| Crystal | Symmetry | Case | experimental value | Theory | Remark | Result |
|---|---|---|---|---|---|---|
| SnHfSi2O8 | Imm2 | -0.8% biaxial strain in the (001) plane | - | DFT (PBEsol) | - | mean electron mass 0.34 electron masses |
| cubic lead hafnate | - | - | - | PBE+U | - | mean electron mass 0.27 electron masses |
| La2MnFeSi2 | P-4m2 | - | - | DFT-LDA | - | density of states within about 0.2 eV of the Fermi level 1.155 states/eV per atom; spin polarisation near the Fermi level -39.07 %; largest spin moment on one atom 1.175 μB |
| BST50 | Cm, no. 8 | - | - | SevenNet-l3i5 (machine-learned potential) | - | energy of formation -3.12 eV per atom |
| copper gallium oxide | Cmmm, no. 65 | - | CuGaO2 (R-3m): volume = 11.32 Å³/atom (diffraction) | SevenNet-l3i5 (machine-learned potential) | - | volume 12.9 Å³ per atom |
| Bi$_{3}$SbTe$_{6}$ | R3m, no. 160 | - | - | DFT-LDA | - | theoretical band gap 0.26 eV |
| AlGa$_{2}$As$_{3}$ | P3m1, no. 156 | - | - | HSE03 | - | theoretical smallest direct gap 1.486 eV |
| La$_{2}$LuAl$_{3}$Se$_{9}$ | Cmmm, no. 65 | 6 GPa | - | SCAN | doubtful | density of states within about 0.4 eV of the Fermi level 0.102 states/eV per atom |